Computed values

cobalt hydroxyarsenate (Co$_2$(AsO$_4$)(OH)) [Cc] / r2SCAN+U / calculated least direct gap 3.00 eV
CsYZnTe$_3$ [Cmcm] / PBE / volume 37.6 Å³ per atom [experiment: volume = 35.46 Å³/atom (153 K, diffraction)]